Calculated properties

We ran rev-vdW-DF2 on beta-O (R-3m) (at 1.5 GPa) (remark: doubtful: the pseudopotential, basis or grid may have caused an error) and found that its V/N is 15.0 A^3/atom.

When CoGeMn2 (P4/mmm) (-1.5% biaxial strain in the (001) plane) is calculated with MACE-MPA-0 (machine-learned potential), the V/N is 12.0 A^3/atom.

As measured, C6H10O3 (P32) has a volume of 8.81 Å³/atom (180 K, diffraction). We ran r2SCAN+D3(BJ) on C6H10O3 (P3_2) (remark: doubtful: two programs disagree under rVV10) and found that its V/N is 8.3 A^3/atom.

Measurements on unstrained Ca2NiN2 (I4/mmm) find a volume of 15.56 Å³/atom (297 K, diffraction). When Ca2NiN2 (C2/m) (+1% uniaxial strain along [010]) is calculated with DFT-r2SCAN, the V/N is 15.1 A^3/atom.

We ran PET-OMAD-S (machine-learned potential) on Ge5Sn7 (Cm) and found that its V/N is 23.4 A^3/atom.

When CdCu2GeS3Se (P1) (P1 order with 67% unlike pairs) is calculated with MACE-MPA-0 (machine-learned potential), the V/N is 21.3 A^3/atom.

When GeHf2NbO8 (Cmmm) is calculated with DFT-PBEsol, the V/N is 11.6 A^3/atom.

We ran DFT-r2SCAN on Cu2KNaP2Rb2 (Pm) and found that its V/N is 26.7 A^3/atom.